DFT results

Within GGA-PBEsol, ordered CsSrBr0.5Cl2.5 (#139) is found to have a formation energy of -2.3 eV/atom. Within GGA-PBEsol, ordered Ba0.5Ca0.5TiO3 (#225) (with the lattice vectors of BaSrTi2O6) (remark: doubtful) is found to have a hole effective mass (harmonic mean over directions) of 1.141 m₀. Within HSE, 4H-ZnS (P63mc) (-2.25% biaxial strain in the (0001) plane) is found to have a calculated direct gap Eg,dir of 3.215 eV. As measured, unstrained ZnS (4H, P63mc) has a band gap of 3.85 eV. Within GGA-PBEsol, niobium monoxide (NbO) (#221) ((001) plane strained biaxially by -1%) is found to have a lowest zone-center optical phonon frequency (negative if imaginary) of 156.1 cm-1. Within r2SCAN+rVV10, Pd5B (#139) is found to have a mean atomic volume of 14 Å³ per atom. Within rev-vdW-DF2, Mn2Sb2O5 (#164) (at a pressure of 1.5 GPa) is found to have a magnetic moment per atom of 1.1 μB/atom. Ag3Bi (Pmm2) was studied in r²SCAN, where its N(E) within ~0.2 eV of EF equals 0.294 states/eV per atom and its average Fermi velocity equals 9.775 10⁵ m/s. Within PET-OMat-S (machine-learned potential), Ta2W3MoC6 (Cm) is found to have a mean atomic volume of 11 Å³ per atom. TaPt3S2Se6 (#6) ((010) plane strained biaxially by -1%) was studied in PBE+D3(BJ), where its mean atomic volume equals 20 Å³ per atom. Within EAM (force field), Fe6PdNi (#123) ((001) plane strained biaxially by -4.5%) (remark: doubtful: it relaxed to a cell whose proportions differ from the given one's by over 8%) is found to have a mean atomic volume of 12 Å³ per atom. Within PBE+D4, Al3P2As (#119) is found to have a formation energy of -0.5 eV/atom. cesium hexabromoselenate (Cs2SeBr6) (#225) ((001) plane strained biaxially by +1%) was studied in PET-OMat-S (machine-learned potential), where its mean atomic volume equals 39 Å³ per atom. Within GGA-PBEsol, Pt3SSe5 (#156) ((0001) plane strained biaxially by -1.5%) is found to have a N(E) within ~0.2 eV of EF of 0.227 states/eV per atom. Ga-III (I4/mmm) was studied in SCAN, where its mean atomic volume equals 17 Å³ per atom. Experimentally, Ga (Cmcm) has a volume of 18.63 Å³/atom (220 K, diffraction). Within MACE-MPA-0 (machine-learned potential), Zr2CrSi6 (#21) ((100) plane strained biaxially by -2.4%) is found to have a mean atomic volume of 15 Å³ per atom. Within r²SCAN, ordered Ga0.75Al0.25As (#38) is found to have a me* of 0.05 m₀. MgCd2S3 (#31) was studied in GGA-PBEsol, where its formation energy equals -0.9 eV/atom. Pb3SnTi2O9 (#164) was studied in HSE, where its calculated direct gap Eg,dir equals 3.871 eV. ScSnInC2 (#115) was studied in GGA-PBEsol, where its mean atomic volume equals 21 Å³ per atom. W2Rh2C (#166) ((0001) plane strained biaxially by -1.5%) was studied in PET-OMAD-S (machine-learned potential), where its mean atomic volume equals 13 Å³ per atom. Within DFT-LDA, gray antimony (Sb) (remark: doubtful) is found to have a N(E) within ~0.2 eV of EF of 0.067 states/eV per atom. ordered Si0.5Ge0.5 (#156) was studied in GW (G₀W₀@PBE), where its calculated direct gap Eg,dir equals 1.172 eV. Sr2GaNbO6 (#123) (with the lattice vectors of Sr2ScNbO6) was studied in GGA-PBEsol, where its calculated direct gap Eg,dir equals 1.566 eV. As measured, unstrained Sr2GaNbO6 (I4/m) has a band gap of 3.8 eV (powder, diffuse reflectance). ordered IrCl1.5Br1.5 (#6) was studied in PBE+D3(BJ), where its me* equals 1.28 m₀.